Computed values

formula & space group & functional & result & observed \\
\hline
SrGa2S4 & Fddd & PBE+D3 & static relative permittivity 9.3 & static permittivity 14 (orthorhombic) \\
Bi4Si3O12 & I-43d & HSE06 & static relative permittivity 14.5 & static permittivity 13.7 (single crystal, dielectric measurement versus frequency) \\
Li3BO3 & P21/c & PBEsol & static relative permittivity 7.0 & static permittivity 5 (ceramic, approximate value, microwave frequency) \\
B11 TiAu & - & MS2 & lattice parameter a 3.307 angstrom; lattice parameter c 6.044 angstrom & a = 3.335, c = 6.028 Å \\